Simulation summary

r2SCAN+rVV10 gives C₁₄H₆CuN₇ (#20) a computed band gap of 2.17 eV.
HSE06 predicts that KNiSnS₃ (#11) has a computed band gap of 0.00 eV.
HSE06 predicts that KSrPuO₄ (#8) has a computed band gap of 2.82 eV.
HSE06 gives SrMgAsH (#129) a computed band gap of 1.89 eV.
r²SCAN predicts that NaC₃O₃N₃H₃Cl (#194) has a computed band gap of 4.75 eV.
HSE06 gives HfSnF6 (C2/m) a computed band gap of 5.78 eV.
HSE06 predicts that SrIn₂Sn₂ (#139) has a computed band gap of 0.00 eV.
HSE06 gives NH₄Be₂(BO₃)F₂ (#146) a computed band gap of 8.06 eV. In experiments on NH4Be2(BO3)F2 (R32), the optical gap is 8.12 eV (UV absorption edge).
HSE06 gives β-Sb2Te3 (C2/m) a computed band gap of 0.00 eV. In the lab, Sb2Te3 (tetradymite, R-3m) shows a band gap of 0.3 eV (298 K).
HSE06 predicts that LaHfTaO₆ (#163) has a computed band gap of 6.02 eV.
HSE06 predicts that K₂PS₅ (#2) has a computed band gap of 3.07 eV.
HSE06 predicts that Li3Co2H9 (P63/mmc) has a computed band gap of 3.39 eV.
HSE06 gives CdCr₂SeS₃ (#44) a computed band gap of 1.73 eV.
HSE06 gives LiBaF₄ (#2) a computed band gap of 3.23 eV.
HSE06 predicts that CaBi₆O₄(AsO₄)₄ (#2) has a computed band gap of 4.75 eV.
HSE06 gives CsPbNbS4 (P21/m) a computed band gap of 3.00 eV.
HSE06 predicts that C5H4BrClCuN (P21/c) has a computed band gap of 2.75 eV.
HSE06 gives Li₂NpPuS₄ (#10) a computed band gap of 1.07 eV.
r2SCAN+rVV10 gives CsPb₂PuBr₈ (#10) a computed band gap of 0.88 eV.
HSE06 predicts that PtV₂Se₇ (#12) has a computed band gap of 0.00 eV.
HSE06 gives K₃AmSb₂O₆ (#164) a computed band gap of 2.78 eV.
HSE06 gives Bi2CdPtO6 (R3) a computed band gap of 2.14 eV.
HSE06 gives AgBiGeTe₃ (#44) a computed band gap of 0.00 eV.
HSE06 gives Tl4IBr3 (Cmmm) a computed band gap of 2.49 eV.